DFT results

formula	space group	functional	V/N [Å³ per atom]	expt.
silver gold germanide (Ag2AuGe)	F-43m	r2SCAN	17.6	-
Cu3In7 intermetallic	Im-3m	r2SCAN	20.9	-
calcium iridium platinum germanide (Ca2Ir3PtGe4)	P-4m2	r2SCAN	18.1	-
FeCo5 intermetallic	P-1	r2SCAN	11.1	-
RbLiZrS3	P21/m	r2SCAN	24.5	-
V2Rh9Pd intermetallic	P4/mmm	r2SCAN	13.6	-
strontium beryllium hydride (SrBe2H6)	C2/m	r2SCAN	9.6	-
Ba4IrAg intermetallic	C2/c	r2SCAN	43.0	-
WRh5 intermetallic	Cmmm	r2SCAN	14.0	-
Zr3RhPt2Al3 intermetallic	P-62m	r2SCAN	17.6	-
Sc3CS2	C2/m	r2SCAN	16.1	-
HfNi12Al3 intermetallic	P4/mmm	r2SCAN	11.4	-
La3In2 intermetallic	P4/mbm	r2SCAN	34.3	-
Ca6Te5	C2/m	r2SCAN+rVV10	33.8	-
Mg8RhAg2	Immm	r2SCAN	19.2	-
Sr2AgF6	P-1	r2SCAN	15.5	-
DyTl3	Pm-3m	r2SCAN	26.2	-
magnesium platinum zinc germanide (MgPt4Zn2Ge)	P4/mmm	r2SCAN	14.7	-
aluminum tantalum oxide (AlTaO4)	I4_1/a	r2SCAN	9.6	AlTaO4 (C2/m): volume = 11.73 Å³/atom (diffraction)
YCrGa5 intermetallic	P4/mmm	r2SCAN	18.4	-
tantalum gallium nitride (Ta3GaN)	Cmcm	r2SCAN	14.3	-
cesium beryllium manganese selenide (CsBeMnSe3)	Cmcm	r2SCAN+rVV10	25.0	-
Rb2(NH3)2C2	C2/m	r2SCAN	12.5	-
scandium rhodium silicide (ScRh2Si)	Cmcm	r2SCAN	14.9	-
Ba4SrIr intermetallic	C2/m	r2SCAN	52.1	-
RaPb4S5	Immm	r2SCAN+rVV10	28.1	-
Ba3Sr4Ca	Immm	r2SCAN	58.6	-
magnesium rhodium phosphide (MgRh2P2)	I4/mmm	r2SCAN	14.8	-
lanthanum scandium sulfide (LaScS2)	R3m	r2SCAN	21.7	-
cesium chromium fluoride (Cs2CrF6)	Fm-3m	r2SCAN+U	20.0	volume = 20.40 Å³/atom (diffraction)
ordered RbBr0.4Cl0.6	C2/m	r2SCAN+rVV10	37.6	-
palladium tin selenide (PdSnSe)	P2_13	r2SCAN	21.1	-